First-principles data

- tin dioxide in P-3m1: HSE06@PBE computed lowest direct bandgap 3.337 eV [observed: SnO2 (tetragonal, P42/mnm): band gap = 3.6 eV]
- Si2CN4 in Aea2: PBE0@PBE computed lowest direct bandgap 6.546 eV
- gallium telluride, two-dimensional crystal, -2.4% in-plane biaxial strain: HSE06@PBE computed lowest direct bandgap 2.976 eV
- ordered Mg0.5Zn0.5O in Pmmn: PBE computed lowest direct bandgap 2.031 eV [observed: Mg0.5Zn0.5O (alloy, P63mc): band gap = 4.5 eV (film)]